With PBE0@PBE, we obtain for hexagonal BN (-2.4% uniaxial strain along [0001], other dimensions held) a calculated energy gap of 5.33 eV. When unstrained BN (h-BN, P63/mmc) is measured, the band gap is 5.9 eV (approximate).

Calculations on a two-dimensional crystal of CuBr with LDA (remark: doubtful) yield a hole effective mass mh* harmonically averaged over directions of 1.050 m₀.

Calculations on BaAu3Ga4 (P4/mmm) with WC yield an average DOS within approximately ±0.2 eV of the Fermi level of 0.426 states/eV per atom.

With revPBE, we obtain for Ni (Im-3m, No. 229) an average DOS within approximately ±0.2 eV of the Fermi level of 1.649 states/eV per atom, a ⟨vF⟩ of 2.674 10⁵ m/s, an electron spin polarization in an energy window around EF of -71.62 % and a largest on-site spin moment of 0.626 μB. Experimentally, Ni (Fm-3m) has an ordered moment of 0.6 μB (for Ni, reduced to saturation at 0 K).

With PBE0, we obtain for ordered AlSb0.25As0.75 (P-43m, No. 215) (on the lattice of Ga4SbAs3) a calculated energy gap of 2.14 eV.

With PBEsol, we obtain for SrFeCO2 (P4/mmm, No. 123) (+2.4% biaxial strain in the (100) plane, other dimensions held) a nearest-neighbor distance averaged over all atoms of 2.092 Å, a shortest Sr–neighbor distance in the first coordination shell of 2.721 Å and a maximum first-shell Sr–neighbour separation r_max of 2.854 Å.

Calculations on GeSi2 (P3m1) with MACE-MPA-0 (machine-learned potential) yield a formation energy from the elements of 0.01 eV atom⁻¹.

Calculations on HfSnS4 (Cmmm, No. 65) (-1% biaxial strain in the (001) plane) with PET-OMat-S (machine-learned potential) yield an E(ε) − E(0) of 1.511 meV/atom and a ⟨σ∥⟩ (tension positive) of -1.048 GPa.

Calculations on ordered AlP0.5As0.5 (R3m, No. 160) with GFN1-xTB (tight binding) yield an atomic volume of 21.4 A^3/atom.

Calculations on Pb4S2SeTe (P2/m) (-1.5% biaxial strain in the (001) plane) with revTPSS yield an atomic volume of 28.4 A^3/atom.

With WC, we obtain for BaPbSn2O6 (P4/mmm) (+0.5% uniaxial strain along [001]) a calculated lowest direct band-gap energy E_dir of 1.411 eV.

With PBEsol, we obtain for BaCaRuO4 (I4mm, No. 107) (-1% biaxial strain in the (001) plane) a perpendicular strain ε⊥ along the (001) normal of 0.655 %.

Calculations on Cd2Bi2Se5 (P-3m1) with rev-vdW-DF2 (remark: doubtful: the gap is so narrow that the bands may be inverted) yield an electron effective mass m* of 0.09 m₀.

Calculations on ZrPtS4 (P2/m, No. 10) with PBE+D3(BJ) yield an atomic volume of 19.7 A^3/atom.

With LDA, we obtain for In8WSSe6 (P3m1, No. 156) an average DOS within approximately ±0.4 eV of the Fermi level of 0.272 states/eV per atom.

With Stillinger-Weber (force field), we obtain for Cd2Zn8S8TeSe (Pm) (+1.5% uniaxial strain along [100]) an atomic volume of 22.1 A^3/atom.

With PET-OMat-S (machine-learned potential), we obtain for HfTi2N3 (C2/c) a transverse acoustic velocity vT in polycrystalline form of 4.027 km s⁻¹ and a Debye temperature derived from elastic moduli of 611.5 K.

Calculations on Sc5Ge3 (P6_3/mcm, No. 193) with optB88-vdW yield an average DOS within approximately ±0.4 eV of the Fermi level of 0.674 states/eV per atom.

With HSE06+D4, we obtain for cubic diamond (C) (-1.5% biaxial strain in the (001) plane) a calculated energy gap of 5.08 eV. When unstrained C (diamond, Fd-3m) is measured, the band gap is 5.5 eV (298 K).

Calculations on Ga5P3As2 (R3m) with LDA yield an atomic volume of 20.5 A^3/atom.

Calculations on PtNi3Ge2Si2 (P4mm, No. 99) with r2SCAN yield an average DOS within approximately ±0.2 eV of the Fermi level of 0.309 states/eV per atom.

With PBEsol, we obtain for anti-Ruddlesden-Popper Ca4Sb2O (I4/mmm, No. 139) (-3% biaxial strain in the (001) plane, other dimensions held) (remark: without LO-TO splitting) a top zone-centre optical mode of 421 cm-1.

With LDA, we obtain for Li5ZrNAs2 (P4/mmm, No. 123) a formation energy from the elements of -0.87 eV atom⁻¹.

With LDA, we obtain for Zr4Fe6AlSb (P-3m1, No. 164) (spins ferromagnetic) a calculated energy gap of 0.00 eV.